L10 TiGa (#123), (101) slab by r2SCAN+rVV10 => WF 4.43 eV
Yb3SiO (Pnma), (001) surface by r2SCAN+rVV10 => WF 2.65 eV
CaPt (#221), (111) slab by r2SCAN+rVV10 => WF 3.48 eV
OsPtSi (#62), (212) slab by DFT (r2SCAN) => WF 5.13 eV
LaIrSi2 (Cmcm), (100) surface by DFT (r2SCAN) => WF 3.90 eV
Li$_3$Te$_2$ (#129), (001) slab by DFT (r2SCAN) => WF 6.51 eV
Ca$_2$Pd$_2$Cd (#71), (011) slab by DFT (r2SCAN) => WF 3.43 eV
BaCu$_2$ (#191), (10$\bar{1}$1) slab by DFT (PBE) => WF 2.72 eV
rocksalt CeN, (100) slab by DFT (PBE) => WF 1.75 eV
AcPt2Sn2 (I4/mmm), (112) surface by DFT (r2SCAN) => WF 3.91 eV
KHf$_3$Pd$_5$ (#129), (001) slab by r2SCAN+rVV10 => WF 2.78 eV
PaRu$_3$ (#221), (111) slab by DFT (PBE) => WF 4.04 eV
NaNi$_2$Si$_2$ (#139), (103) slab, non-spin-polarized by DFT (r2SCAN) => WF 4.03 eV
BaTh₃Ir₄ (Pmmn, orthorhombic), (001) face by DFT (PBE) => WF 1.67 eV
Sr$_5$Al$_9$ (#166), (0001) slab by DFT (PBE) => WF 2.53 eV
RhB (#63), (110) slab by DFT (r2SCAN) => WF 4.93 eV
BaAg$_2$Ge$_2$ (#139), (103) slab by DFT (r2SCAN) => WF 3.46 eV
CsIr$_2$Si$_2$ (#70), (110) slab by DFT (r2SCAN) => WF 3.12 eV
V$_{10}$Au$_2$Al$_6$C$_5$ (#166), (0001) slab by DFT (r2SCAN) => WF 4.80 eV
Pd$_2$B (#58), (010) slab by DFT (PBE) => WF 4.53 eV
β-WB, (111) slab by DFT (r2SCAN) => WF 4.78 eV
fcc Au, (100) slab by r2SCAN+rVV10 => WF 5.18 eV; vs lab value: work function 5.22 eV ((100) face)
CsCu$_2$S$_2$ (#139), (103) slab by DFT (PBE) => WF 3.97 eV
MgAu$_3$ (#194), (0001) slab by DFT (r2SCAN) => WF 4.68 eV